First-principles data

Formula  Space group  Case  Method  Remark  Result  experiment
orthorhombic Al3P2As  Imm2  +1.6% biaxial strain in the (001) plane  WC  -  computed Eg^dir 1.507 eV  -
Hg2Mg4SeTe5  P3m1  -0.8% uniaxial strain along [11-20]  hybrid DFT (HSE06)  -  computed Eg^dir 0.681 eV  -
trigonal ordered Mg0.5Zn0.5O  P3m1  +3% uniaxial strain along [0001]  hybrid DFT (HSE06)  -  computed Eg^dir 3.428 eV  Mg0.5Zn0.5O (alloy, P63mc): band gap 4.5 eV (film)
cubic RbVCl6  F-43m  -  hybrid DFT (HSE06)  -  computed Eg^dir 2.082 eV  -
tetragonal Na2SCl4IBr  I4  -  hybrid DFT (HSE06)  -  computed Eg^dir 2.781 eV  -
CuInSSe  I212121  -0.75% uniaxial strain along [001]  B3PW91  -  computed Eg^dir 1.298 eV; total energy per atom referenced to zero strain 0.278 meV/atom; uniaxial stress (tension positive) -0.444 GPa  unstrained CuInSSe (alloy, I-42d): band gap 1.2 eV
orthorhombic PbHg2ZnTe4  Pmm2  -  hybrid DFT (HSE06)  -  computed Eg^dir 1.285 eV; hole effective mass (harmonic mean over directions) 0.632 m_0  -
cubic Ba2AlTaO6  Fm-3m  at 5 GPa  rSCAN  -  computed Eg^dir 4.128 eV  -
orthorhombic CaMgSeS  Amm2  -1.2% uniaxial strain along [010]  hybrid DFT (HSE06)  -  computed Eg^dir 3.607 eV; total energy per atom referenced to zero strain 0.708 meV/atom; uniaxial stress (tension positive) -0.794 GPa  -
trigonal Sn2PtS3Se3  P3m1  -1.2% uniaxial strain along [0001]  HISS  -  computed Eg^dir 2.131 eV  -
antiferrodistortive SrTiO3  -  -1% uniaxial strain along [100]  optB88-vdW  -  computed Eg^dir 1.946 eV  unstrained SrTiO3 (perovskite, I4/mcm): band gap 3.26 eV (single crystal, 3 K, optical absorption)
orthorhombic HfO2  Pmn21  +3.38% shear strain between [100] and [010]  evGW0@PBEsol  -  computed Eg^dir 6.105 eV  unstrained HfO2 (monoclinic, P21/c): smallest direct gap 5.61 eV (powder, 300 K, diffuse reflectance)
wurtzite AlN  P63mc  -3.6% biaxial strain in the (10-10) plane  TASK  -  computed Eg^dir 6.098 eV  unstrained AlN (P63mc): band gap 6.0 eV (direct)
gahnite (ZnAl2O4)  -  -0.75% uniaxial strain along [111]  hybrid DFT (HSE06)  -  computed Eg^dir 5.977 eV  -
orthorhombic ZrGeO4  Cmmm  -2.25% biaxial strain in the (010) plane  DFT (PBEsol)  -  computed Eg^dir 1.611 eV  -
stannite Cu2HgGeS4  I-42m  -0.75% uniaxial strain along [110]  hybrid DFT (HSE06)  -  computed Eg^dir 1.224 eV; total energy per atom referenced to zero strain 0.314 meV/atom; uniaxial stress (tension positive) -0.667 GPa  unstrained Cu2HgGeS4 (high-temperature orthorhombic, Pmn21): band gap 1.6 eV
monoclinic RuBiSe  P21/c  -  hybrid DFT (HSE06)  -  computed Eg^dir 1.024 eV  -
orthorhombic LaSc3InN5  Imm2  -  MGGAC  -  computed Eg^dir 0.702 eV  -
tetragonal AgPbTeF  P4/nmm  at 1.5 GPa  DFT (PBEsol)  -  computed Eg^dir 1.521 eV  -
tetragonal ordered In0.2Al0.8As0.8Sb0.2  I-4m2  -  hybrid DFT (HSE06)  -  computed Eg^dir 1.661 eV  -
LaYTl2S4  P2/m  +2.4% biaxial strain in the (001) plane, other dimensions held  DSH  -  computed Eg^dir 3.099 eV  -
rhombohedral TiSnPtS6  R3  +2.4% biaxial strain in the (0001) plane  HSEsol+SOC  -  computed Eg^dir 1.460 eV  -
PbGe8Si3  P3m1  -  HISS  -  computed Eg^dir 0.208 eV  -
hexagonal CdHOBr  P63mc  +4.5% biaxial strain in the (0001) plane  HISS  -  computed Eg^dir 3.550 eV  -
MgAl2O4 spinel  -  -3% uniaxial strain along [111]  SCAN  -  computed Eg^dir 6.124 eV  -
rhombohedral B5N2P2As  R3m  -  hybrid DFT (HSE06)  -  computed Eg^dir 1.317 eV; hole effective mass (harmonic mean over directions) 0.315 m_0  -
orthorhombic LaYO3  Pnma  -1.2% biaxial strain in the (001) plane  r2SCAN+D3(BJ)-ATM  -  computed Eg^dir 4.998 eV  -
hexagonal CsScS2  P63/mmc  -  r2SCANh  -  computed Eg^dir 3.596 eV  -
β-MgCl2  P-3m1  -  r2SCAN+D3(BJ)  -  computed Eg^dir 6.454 eV  MgCl2 (R-3m): band gap 7.5 eV (estimated from Cl K X-ray emission and absorption spectra)
orthorhombic YGaTe2  Amm2  -  MS-PBEl  doubtful: this method may have relaxed the cell to another structure than the given one  computed Eg^dir 0.423 eV  -
orthorhombic KAlO2  Pna21  -  DFT-LDA  -  computed Eg^dir 4.106 eV  -
tetragonal ordered Mg0.5Cd0.5Se  P-4m2  -  r2SCAN+D4  -  computed Eg^dir 1.935 eV  -